| Compound | Space group | Case | measured | Functional | Volume [Å³/atom] |
|---|---|---|---|---|---|
| In4AsN3 | P-43m | - | - | DFT-r2SCAN | 18.4 |
| ZrTi3O8 | P-4m2 | - | - | DFT (LDA) | 11.7 |
| Ga4Pt4YLa | P4mm | 12 GPa | - | DFT-PBEsol | 17.2 |
| PbCaSe2 | R-3m | - | - | DFT-PBE | 28.4 |
| ordered NiGe0.5Si0.5 | Pmn21 | -1% axial strain in the [010] direction | - | DFT-PBEsol | 12.4 |
| SnGe2O6 | C222 | - | - | rigid-ion Morse (force field) | 19.2 |
| cotunnite PbF2 | - | - | volume 16.01 Å³/atom (diffraction) | MACE-MPA-0 (machine-learned potential) | 16.9 |
| B3 AlP | - | - | - | r2SCAN+D3(BJ) | 20.3 |
| RuGe | F-43m | - | - | MACE-MPA-0 (machine-learned potential) | 20.9 |
| ordered Si1.25Ge1.75P4 | P1 | - | - | DFT-PBE | 21.4 |
| ordered PbTe0.25Se0.75 | Pm-3m | - | - | DFT-PBEsol | 29.5 |
| IrMo | P-6m2 | - | IrMo (Pmma): volume 14.64 Å³/atom (diffraction) | PW91 | 15.1 |